Calculated properties

Crystal	Symmetry	System	Functional	Remark	Result	lab value
LiN3	R-3m	-	HSEsol	-	calculated E_gap 4.96 eV	-
K2LiBi	Cmcm	-	WC	-	hole effective mass (harmonic mean over directions) 1.396 m₀	-
NbNi2Zn3	P4/mmm	-	PET-OMat-S (machine-learned potential)	-	formation energy per atom -0.17 eV/atom	-
NaInSi	P4/nmm	-	DFT-LDA	-	formation energy per atom 0.04 eV/atom	-
LaY2Si6	R-3m	-	r2SCAN-L	-	mean atomic volume 19.9 Å^3/atom	-
zircon-type lutetium orthovanadate	I41/amd	uniaxial [110] strain of +2%, laterally clamped	DD-RSH-CAM+SOC	-	calculated lowest direct bandgap 6.092 eV	unstrained LuVO4 (I41/amd): band gap 3.79 eV (normal-incidence reflectance maximum)
Ba2LaFeO6	Fm-3m	-	r2SCAN meta-GGA	not the ground state; doubtful: two programs disagree under PBEsol	calculated E_gap 1.13 eV	-
CaPdGa2Ge	I4mm	-	r2SCAN meta-GGA	-	mean density of states in a window of roughly ±0.2 eV centred on E_F 0.297 states/eV per atom; direction-averaged Drude plasma frequency 5.174 eV; Drude plasma frequency for light polarized in the basal plane 5.562 eV; intraband plasma energy for polarisation parallel to the c axis 4.295 eV; ρ × λ (directional average) 15.29 10⁻¹⁶ Ω m²; ab-plane ρ × λ 13.89 10⁻¹⁶ Ω m²	-
LuTi2Al3Ga	Fmm2	-	OFR2	-	formation energy per atom -0.47 eV/atom	-
ordered Mg0.6Hg0.4Se	R3m	in the Cd3Hg2Se5 lattice	HLE17	-	calculated E_gap 1.05 eV	-
layered hexagonal MgMoN2	-	-	DFT-LDA	-	mean atomic volume 9.4 Å^3/atom	volume 9.68 Å³/atom (298 K, diffraction)
ordered Sr2AsBr0.5I0.5	R-3m	-	r2SCAN+SOC	-	mean atomic volume 34.7 Å^3/atom	-
ordered Cd0.75Zn0.25Se0.5Te0.5	Amm2	-	DFT (PBEsol)	-	conduction-band effective mass 0.05 m₀	-
AgInGeO4	I-4	-	HSE06 hybrid DFT	-	calculated lowest direct bandgap 2.554 eV	-
Sc2S	P-3m1	+1.2% uniaxial strain parallel to [1-100]	TM	-	mean density of states in a window of roughly ±0.2 eV centred on E_F 1.015 states/eV per atom; mean Fermi velocity ⟨v_F⟩ 2.221 10⁵ m/s	-
lanthanum trialuminide (LaAl3)	Pmmn	-	r2SCAN+SOC	-	formation energy per atom -0.44 eV/atom	LaAl3 (P63/mmc): formation enthalpy -176 kJ/mol (powder, direct calorimetry)